First-principles data

formula  space group  case  method  remark  result  measured
Au2S  Pn-3m  -  CHGNet 0.3.0 (machine-learned potential)  -  volume 26.0 Å^3/atom  volume = 21.09 Å³/atom (diffraction)
MgAg2SnS4  P-42m  -2% biaxial strain in the (001) plane  r2SCAN+D3(BJ)-ATM  -  E_strain 3.086 meV/atom; average in-plane normal stress (+ tensile, − compressive) -1.055 GPa  -
Mg3Zn2Se5  I-4m2  -  optB88-vdW  -  volume 25.4 Å^3/atom  -
BiAlTe3  P2_1/m  -  PBE0-1/3  doubtful: the k-mesh, or the interpolation on it, may be too coarse  calculated Eg^dir 1.875 eV  -
CsKPdC2  P3m1  -  sX-LDA  -  lowest ω_opt(Γ) (< 0 if imaginary) 39.57 1/cm  -
In4Se3S  R3m  at 0.5 GPa  HSE06+D3(BJ)  -  calculated Eg^dir 1.259 eV  -
LiCdBi  F-43m  -  GGA-PBEsol  -  longitudinal sound velocity vl (polycrystalline) 2.953 km s⁻¹; polycrystalline transverse sound velocity 1.582 km s⁻¹; Debye temperature from elastic constants 177.1 K  -
HfZrSe2Te2  P-6m2  -  BEEF-vdW  without LO-TO splitting  top zone-centre optical mode 230 1/cm  -
In3Al2As3Sb2  R3m  -1.5% biaxial strain in the (10-10) plane  r²SCAN  without LO-TO splitting  top zone-centre optical mode 369 1/cm  -
In3AlAs3Sb  Pmm2  -  HSE  -  volume 28.4 Å^3/atom  -
cesium iodate (CsIO3)  R3m  -  HSE  -  volume 21.3 Å^3/atom  volume = 20.37 Å³/atom (296 K, diffraction)
BaLaCu4  P6/mmm  -  SG4  -  volume 21.7 Å^3/atom  -